Computed values

Compound; Space group; measured; Theory; Remark; ω_max(Γ) [cm^-1]
scheelite-type strontium molybdate; I4_1/a; highest zone-centre phonon = 887 cm⁻¹ (powder, Raman); r2SCAN; without LO-TO splitting; 902